DFT-r2SCAN run on Sc9Ir4Ge (space group P6_3/mmc, No. 194) finished: volume = 19.6 Å³/atom
DFT-r2SCAN run on TiVB4 (space group Immm, No. 71) finished: volume = 8.1 Å³/atom
r2SCAN+rVV10 run on Tl2Te3 (space group C2/c) finished: volume = 33.4 Å³/atom; vs measured: Tl2Te3 (Cc): volume 32.91 Å³/atom (diffraction)
r2SCAN+rVV10 run on KNaAu2O4 (space group P-1, No. 2) finished: volume = 14.4 Å³/atom
DFT-PBEsol run on Na11Pt2Au7 (space group Cm, No. 8) finished: volume = 20.6 Å³/atom
DFT-r2SCAN run on CoIr2S4 (space group Fd-3m, No. 227) finished: volume = 17.3 Å³/atom
DFT-r2SCAN run on Li8SrGa (space group Fm-3m) finished: volume = 25.7 Å³/atom
r2SCAN+U run on LaNdFe2O6 (space group Pmc21) finished: volume = 12.1 Å³/atom
DFT-r2SCAN run on K3RhO4 (space group I-42m) finished: volume = 19.4 Å³/atom
r2SCAN+U run on Zn4Ni3O8 (space group I4/mmm, No. 139) finished: volume = 9.9 Å³/atom
DFT-r2SCAN run on Cs3NiCoO5 (space group P3m1, No. 156) finished: volume = 23.7 Å³/atom
DFT-r2SCAN run on SrCo2Ge2 (space group I4/mmm, No. 139) finished: volume = 17.9 Å³/atom
DFT-r2SCAN run on NiPd3Zn (space group P4/nmm, No. 129) finished: volume = 13.7 Å³/atom
DFT-PBE run on Sc5CuAs3 (space group P6_3/mcm, No. 193) finished: volume = 18.5 Å³/atom
DFT-PBEsol run on MnPt(CN)3 (space group C2/m) finished: volume = 14.6 Å³/atom
r2SCAN+rVV10 run on CsGeF3 (space group R3m, No. 160) finished: volume = 20.3 Å³/atom
DFT-r2SCAN run on Co7NiCu2 (space group R-3m) finished: volume = 10.9 Å³/atom
DFT-r2SCAN run on TcIrGa4 (space group F222, No. 22) finished: volume = 14.3 Å³/atom
DFT-r2SCAN run on ScPtGa4 (space group Cmcm, No. 63), spin-paired calculation finished: volume = 17.2 Å³/atom
DFT-r2SCAN run on Zr14Nb2Fe3 (space group P6/mmm, No. 191) finished: volume = 20.7 Å³/atom
DFT-r2SCAN run on ErRhGeH (space group Pnma, No. 62) finished: volume = 14.3 Å³/atom
DFT-r2SCAN run on rock-salt CsH (space group Fm-3m) finished: volume = 32.5 Å³/atom; vs measured: volume 32.40 Å³/atom (diffraction)
DFT-PBE run on ZrTiO4 (space group I4_1/amd, No. 141) finished: volume = 12.5 Å³/atom
r2SCAN+D4 run on As2O3 (space group P-1) finished: volume = 17.3 Å³/atom; vs measured: As2O3 (P21/c): volume 15.41 Å³/atom (diffraction)
r2SCAN+U run on α-V2O5 finished: volume = 12.8 Å³/atom; vs measured: volume 12.80 Å³/atom (292 K, diffraction)
DFT-r2SCAN run on o-SiP2 (space group Pnma, No. 62) finished: volume = 21.5 Å³/atom; vs measured: SiP2 (Pa-3): volume 15.28 Å³/atom (diffraction)
r2SCAN+rVV10 run on MnNb2S4 (space group Pc, No. 7) finished: volume = 17.6 Å³/atom
DFT-r2SCAN run on Ru2Rh4Pt3B (space group C2/m, No. 12) finished: volume = 13.6 Å³/atom
DFT-r2SCAN run on Ni3BeGa2 (space group P4/mmm, No. 123) finished: volume = 10.9 Å³/atom
r2SCAN+U run on Mo2O5 (space group C2/c, No. 15) finished: volume = 15.3 Å³/atom
DFT-r2SCAN run on WBe2C2 (space group P63/mmc) finished: volume = 8.1 Å³/atom
DFT-r2SCAN run on HoClF2 (space group P4_2/mnm, No. 136) finished: volume = 21.1 Å³/atom